Pd$_{3}$Pt$_{3}$GeSi$_{2}$ in #189, +1.2% biaxial strain parallel to (0001); r²SCAN; density of states within about 0.2 eV of the Fermi level: 0.179 states/eV per atom; energy relative to the unstrained cell: 2.893 meV/atom; mean in-plane stress, positive in tension: 2.397 GPa
ordered Cd$_{0.5}$Zn$_{0.5}$F$_{2}$ in #65, under 12 GPa; GGA-PBEsol; calculated smallest direct gap: 2.895 eV
ordered Sn$_{0.5}$Ge$_{0.5}$S$_{2}$, ultrathin sheet; r²SCAN; ionization potential: 6.86 eV
alpha-VSr$_{2}$O$_{4}$, +0.75% biaxial strain parallel to (110); vdW-DF-cx; density of states within about 0.2 eV of the Fermi level: 0.316 states/eV per atom; spin polarisation near the Fermi level: 83.25 %; largest spin moment on one atom: 0.754 μB
In$_{3}$P$_{2}$As in #44; PET-MAD-S 1.6 (machine-learned potential); shear modulus (Hill average): 27.79 GPa; Young's modulus (Hill average): 72.47 GPa; Poisson's ratio (Hill average): 0.304; Vickers hardness (empirical estimate): 4.196 GPa; longitudinal speed of sound in a polycrystal: 4.439 km/s; transverse speed of sound in a polycrystal: 2.355 km/s
Al$_{8}$Ni$_{2}$PtRu in #5, +3.38% shear deformation between [010] and [100]; GGA-PBEsol; density of states within about 0.4 eV of the Fermi level: 0.453 states/eV per atom
SnInAg$_{2}$ in #187; GGA-PBE (remark: without LO-TO splitting); highest zone-center phonon frequency: 135 cm⁻¹
NiPtCoFe in #47; LDA (VWN); net magnetic moment: 1.36 μB per atom [experiment: Fe0.25Co0.25Ni0.25Pt0.25 (alloy, Fm-3m): saturation moment per atom 1.464 μB (magnetization isotherm at 50 K)]
VHf$_{2}$S$_{3}$Te$_{3}$ in #8; vdW-DF (remark: doubtful); density of states within about 0.2 eV of the Fermi level: 0.794 states/eV per atom
CoNiSi2As2 in R3m; WC; density of states within about 0.2 eV of the Fermi level: 0.449 states/eV per atom
GaIn$_{3}$Ag$_{3}$Sb in #6, in the unit cell of Ag$_{3}$In$_{3}$SnSb; revPBE; density of states within about 0.2 eV of the Fermi level: 0.329 states/eV per atom
hexagonal GaInO$_{3}$ in #194, under 6 GPa; GGA-PBEsol; volume: 11.2 Å³ per atom [experiment: GaInO3 (P63/mmc) at ambient pressure: volume 11.42 Å³/atom (diffraction)]
ordered PbS$_{0.5}$Se$_{0.5}$, ultrathin sheet, uniaxial strain of +1% parallel to the shortest primitive vector; GGA-PBEsol (remark: doubtful); electron affinity: 3.24 eV
VSeO4 in P21/c, spins ferromagnetic; r²SCAN; formation energy: -1.69 eV per atom
ordered W$_{0.5}$Mo$_{0.5}$Se$_{0.5}$Te$_{1.5}$ in #6; optB88-vdW; density of states within about 0.4 eV of the Fermi level: 0.303 states/eV per atom
HfZr3Se8 in Pm; LDA (remark: doubtful: it includes the strain energy of another functional's geometry); formation energy: -1.32 eV per atom